Calculated properties

GaAlN2 in R-3m, +0.8% uniaxial strain along [0001] by HSE06@PBE → calculated band-gap energy 3.5 eV
aluminum arsenide, at 0.5 GPa by GFN1-xTB (tight binding) → mean atomic volume 22 Å³/atom; vs expt.: AlAs (F-43m) at ambient pressure: volume = 22.67 Å³/atom (diffraction)
Ag2CuTi in P3m1 by PET-OMat-S (machine-learned potential) → formation enthalpy 0.1 eV atom⁻¹
indium phosphide, +1.5% biaxial strain in the (001) plane, other dimensions held by PBEsol → strain energy per atom 5.004 meV atom⁻¹, average of the two in-plane principal stresses (tension taken as positive) 2.063 GPa
GaAlO3 in R3m by HSE06@PBE → calculated minimum direct band gap 3.645 eV; vs expt.: GaAlO3 (alloy, R-3c): band gap = 6.45 eV (film, XPS energy-loss onset)
Au in Fm-3m, at 4 GPa by r2SCAN → EPC constant λ 0.180, electron mean free path (EMFP) at 300 K 35.72 nm; vs expt.: Au (Fm-3m) at ambient pressure: electron–phonon coupling constant = 0.13 (femtosecond pump-probe reflectivity)
2H-silicon, +1.6% uniaxial strain along [11-20] by modified Tersoff (force field) → mean atomic volume 20 Å³/atom; vs expt.: unstrained Si (Fd-3m): volume = 20.02 Å³/atom (diffraction)
magnesium silicide in Fm-3m, +1.5% uniaxial strain along [001] by LAK → strain energy per atom 1.851 meV atom⁻¹, axial stress under uniaxial loading (tensile positive) 1.888 GPa
TaNb2 in I4/mmm, on the lattice of TaMo2 by PBEsol → resistivity ρ at 300 K 13 micro-ohm cm
rock-salt KCl in Fm-3m by PBEsol → bulk modulus 19 GPa; vs expt.: bulk modulus = 18.2 GPa
GeSi3 in P-4m2, -0.8% biaxial strain in the (001) plane by PBEsol → calculated minimum direct band gap 0.540 eV
silver by MEAM (force field) → mean atomic volume 17 Å³/atom; vs expt.: volume = 17.05 Å³/atom (293 K, diffraction)
Mg2SiO4 in Fd-3m by revTPSS → calculated band-gap energy 5.0 eV; vs expt.: Mg2SiO4 (forsterite, olivine, Pnma): band gap = 8.8 eV (approximate)
ZrScRu2 in P4/mmm by PET-OMAD-S (machine-learned potential) → VRH shear modulus G 71.31 GPa, Young's modulus E in the Hill approximation 186.7 GPa, highest zone-center phonon frequency of the computed cell 267.6 cm⁻¹, ZrRu–ScRu mixing energy (Pm-3m endmembers as reference) -61.42 meV atom⁻¹, νH 0.309, longitudinal acoustic velocity (polycrystalline average) 5.468 km s⁻¹
calcite-type scandium borate, at 4.5 GPa by HSE06 → calculated band-gap energy 6.5 eV
TaMo2 in I4/mmm by LDA (remark: doubtful: it includes the strain energy of another functional's geometry) → formation enthalpy -0.2 eV atom⁻¹
tetragonal barium peroxide in I4/mmm by r2SCAN → lattice constant a 3.809 angstrom, lattice parameter c 6.858 angstrom, mass density 5.652 g/cm³, nearest-neighbor distance averaged over all atoms 1.889 angstrom, d_max from Ba to its first coordination shell 2.795 angstrom; vs expt.: a = 3.79 Å (C11), density = 5.43 g/cm³ (tetragonal)
rutile tin dioxide by HSE06 → calculated band-gap energy 2.6 eV; vs expt.: band gap = 3.6 eV (tetragonal)
silicon carbide in P63/mmc by PBE+D3 (remark: doubtful: it includes the strain energy of another functional's geometry) → relative energy vs. the wurtzite polymorph 783.8 meV atom⁻¹
δ-TiH2 in Fm-3m, -1% biaxial strain in the (001) plane by PBEsol → near-Fermi-level density of states (DOS, window half-width ≈ 0.2 eV) 0.526 states/eV per atom, average band velocity magnitude at EF 1.913 10⁵ m/s, intraband plasma frequency ωp (isotropic average) 2.968 eV, in-plane Drude plasma frequency 2.969 eV, c-axis Drude plasma frequency 2.967 eV, bulk resistivity × MFP, directional mean 11.76 10⁻¹⁶ Ω m²
VGa2 in P6/mmm by PBE → near-Fermi-level density of states (DOS, window half-width ≈ 0.2 eV) 0.767 states/eV per atom, average band velocity magnitude at EF 2.594 10⁵ m/s
NbW2 in I4/mmm by PET-MAD-S 1.6 (machine-learned potential) → mean atomic volume 17 Å³/atom
zinc-blende cadmium sulfide in F-43m by PBE+D3(BJ) → mean atomic volume 25 Å³/atom; vs expt.: volume = 24.81 Å³/atom (diffraction)
cesium auride in Pm-3m, +0.5% biaxial strain in the (001) plane by rSCAN → calculated band-gap energy 1.2 eV; vs expt.: unstrained CsAu (Pm-3m): optical gap = 2.5 eV (strong excitonic absorption threshold, weaker absorption at lower energies, optical absorption)